DFT results

compound  space group  case  method  remark  result  measured
ordered TaSe0.5S0.5  P-6m2, hexagonal  -  PBEsol  without LO-TO splitting  maximum zone-center phonon frequency (no LO-TO splitting) 349 1/cm  -
O3SrTi  Amm2, orthorhombic  -2% biaxial strain in the (010) plane  GW (G₀W₀@PBEsol)  -  calculated minimum direct band gap 4.042 eV  unstrained O3SrTi (Pm-3m): smallest direct gap = 3.85 eV (spectroscopic ellipsometry at room temperature)
HfO4Si  F-43m, cubic  +2% biaxial strain in the (001) plane  HSE06@PBE  -  calculated bandgap 6.29 eV  unstrained HfO4Si (amorphous): band gap = 6.0 eV
InLuO3  C2/m, monoclinic  on the lattice of LuGaO3  PBE  -  calculated bandgap 3.03 eV  -
ordered Hf0.25Zr0.75O2  C2/c, monoclinic  -  PBE  doubtful  hole effective mass (harmonic mean over directions) 1.742 m_0  -
Ti2CrN3  Immm  +1.6% biaxial strain in the (001) plane, other dimensions held  PBEsol  -  calculated bandgap 0.00 eV  -
HgMg2SeTe2  I-4m2, tetragonal  -  HSE06@PBE  -  calculated bandgap 1.44 eV  -
CoCuTi2  P4/mmm, tetragonal  +6.75% shear strain between [100] and [001]  PBEsol  doubtful  largest on-site spin moment 0.380 μB  -
Ba2O6SnTi  Pmm2, orthorhombic  -  PBE  -  formation enthalpy -2.62 eV atom⁻¹  -
4H-Si  -  -  PET-OMat-S (machine-learned potential)  -  atomic volume 20.4 Å^3/atom  Si (Fd-3m): volume = 20.02 Å³/atom (diffraction)
InGaTe2  P4/mmm  -  PBEsol+D3(BJ)  -  mean density of states in a window of roughly ±0.2 eV centred on EF 0.409 states/eV per atom  -
BiKO6Zr2  Pmm2, orthorhombic  +3.6% uniaxial strain along [010]  PBE  -  strain energy 8.323 meV atom⁻¹; σ_uniaxial (tensile > 0) 4.944 GPa  -
zinc-blende Si0.5Ge0.5  -  -  r2SCAN  -  atomic volume 21.5 Å^3/atom  -
rock-salt CZr  -  +3% uniaxial strain along [001]  LDA  without LO-TO splitting  maximum zone-center phonon frequency (no LO-TO splitting) 467 1/cm  unstrained CZr (Fm-3m): zone-centre TO phonon = 13 THz, or 434 cm⁻¹ (zone-centre optical mode, TO and LO not distinguished)
O4SSn  -  2D form, -0.5% biaxial strain in its plane  HSE06@PBE  -  ionization energy 8.75 eV  -
RbLaAu4O8  I-4  -  PBEsol  -  formation enthalpy -1.08 eV atom⁻¹  -
O2SnZn  P4mm, tetragonal  -  LDA (VWN)  -  calculated minimum direct band gap 1.788 eV  -
BaPbZr2O6  I4mm  -  PBEsol  doubtful  hole effective mass (harmonic mean over directions) 1.088 m_0  -
Ag8S  Immm, orthorhombic  started as Imm2  rSCAN  -  mean density of states in a window of roughly ±0.2 eV centred on EF 0.157 states/eV per atom; energy difference ΔE with respect to the Immm phase 0.000 meV atom⁻¹  -
CoPW  Pnma, orthorhombic  -  PBE  -  longest W bond length in the first coordination shell 3.094 Å  -
ordered Sn0.125Ge0.75Si0.125  R3m, rhombohedral  -  PET-OMAD-S (machine-learned potential)  -  atomic volume 23.9 Å^3/atom  -
Ac2GeZn  Fm-3m, cubic  -  PBEsol  -  mean density of states in a window of roughly ±0.2 eV centred on EF 0.877 states/eV per atom; mean magnitude of the group velocity on the Fermi surface 3.750 10⁵ m/s; G_Hill 22.24 GPa; Young's modulus E in the Hill approximation 58.36 GPa; elastic tensor component C11 74.22 GPa; elastic tensor component C12 40.59 GPa  -
SbVSe4  P63/mmc  -3.6% biaxial strain in the (0001) plane  PBE+D3(BJ)  -  magnetic moment 0.13 μB per atom  -
FK2Te2Y  Cmmm, orthorhombic  -  PBEsol  -  hole effective mass (harmonic mean over directions) 0.533 m_0  -